Calculated properties

GFN1-xTB (tight binding) predicts that MoNbS3Se [P3m1] (under biaxial strain of -2.4% in the (10-10) plane) has a calculated bandgap of 0.00 eV. PBE+D3(BJ) predicts that Ga4Na [I4/mmm] ((001) biaxial strain, ε_∥ = -3.6%, ε_⊥ = 0) has a calculated bandgap of 0.00 eV. HSE06 hybrid DFT predicts that ZrCl4 [C2/c] has a calculated bandgap of 4.76 eV. HSE06@PBE predicts that WHfLi2O6 [R3] (+3.6% [0001] uniaxial strain, lateral dimensions fixed) has a calculated bandgap of 4.76 eV. HSEsol gives GeSi5 [Pmma] a calculated bandgap of 1.13 eV. RPBE gives Zn2CrGe2 [Imm2] a calculated bandgap of 0.00 eV. In the lab, unstrained WMgSr2O6 (I4/m) shows an optical gap of 3.6 eV (at room temperature, from the onset of optical absorption). HSE06@PBE predicts that double perovskite WMgSr2O6 [I4/m] (+1.6% [001] uniaxial strain, lateral dimensions fixed) has a calculated bandgap of 4.85 eV. DFT (PBEsol) predicts that TiZrMg2O6 [P4/mmm] has a calculated bandgap of 1.01 eV. DFT (PBE) predicts that Lu2InGaSe6 [P-3m1] has a calculated bandgap of 0.00 eV. r2SCAN meta-GGA gives an isolated sheet of AlSe a calculated bandgap of 1.93 eV. PW91 gives Mo2WN3 [P6_3/mmc] a calculated bandgap of 0.00 eV. DFT (PBEsol) gives Al2GaPAs2 [P3m1] (under 0.5 GPa) a calculated bandgap of 1.15 eV. PBE0@PBE predicts that ordered Ga0.75Al0.25P [Amm2] (under biaxial strain of -2% in the (001) plane) has a calculated bandgap of 2.77 eV. DFT (PBE) predicts that ordered NiGe0.5Si0.5 [P2_1/m] (uniaxial strain ∥ [010]: +1%) has a calculated bandgap of 0.00 eV. DFT-LDA predicts that Pb4SSeTe2 [P2/m] (shear strain of +3.6% between the [100] and [010] directions) (remark: doubtful: the gap is so narrow that the bands may be crossed or inverted) has a calculated bandgap of 0.05 eV. HSE06@PBE gives ordered Sn0.25Si0.75O2 [P3m1] a calculated bandgap of 4.97 eV. DFT (PBE) gives Sn2AuPd3 [P-3m1] (uniaxial strain ∥ [1-100]: +2%) a calculated bandgap of 0.00 eV. DFT (PBE) gives SnGeSi [Cm] (under biaxial strain of -0.8% in the (001) plane) (remark: doubtful: the gap is so narrow that the bands may be crossed or inverted) a calculated bandgap of 0.04 eV. HSE06@PBE gives AgAsNF [R3m] a calculated bandgap of 1.75 eV. DFT (PBE) gives Cr3KO8 [C2/m] ((010)-layered antiferromagnetic order) a calculated bandgap of 0.59 eV. GW (G0W0@PBEsol) predicts that ordered Sn0.5Ge0.5Se [Pmc2_1] (under biaxial strain of +1.5% in the (001) plane) has a calculated bandgap of 0.97 eV. r2SCAN meta-GGA predicts that Nb2SrLi2O7 [I4/mmm] has a calculated bandgap of 1.99 eV. DFT-LDA predicts that Ni2BaAsSb [I4mm] has a calculated bandgap of 0.00 eV. PBE+D3(BJ) predicts that Na2InSn [P63/mmc] has a calculated bandgap of 0.00 eV. DFT (PBE) predicts that La4Sb2O3 [P-6m2] has a calculated bandgap of 0.00 eV. HSE06@PBE predicts that ordered MoTe1.75S0.25 [Cm] (under biaxial strain of +1.5% in the (001) plane) has a calculated bandgap of 1.02 eV. GW (G0W0@PBE) predicts that cubic CdKF3 [Pm-3m] has a calculated bandgap of 5.98 eV. DFT-LDA gives AlHf2Be2Sb [P-6m2] (under biaxial strain of +1.6% in the (0001) plane) a calculated bandgap of 0.00 eV. DFT (PBE) gives Ti2LaPbO6 [R32] a calculated bandgap of 0.00 eV. PBE+SOC gives WGe2 [I4/mmm] (+0.75% uniaxial strain along [001]) a calculated bandgap of 0.00 eV. GW (G0W0@PBE) gives cubic perovskite PbCsBr3 a calculated bandgap of 2.42 eV. optB88-vdW gives V4CN3 [P3m1] a calculated bandgap of 0.00 eV.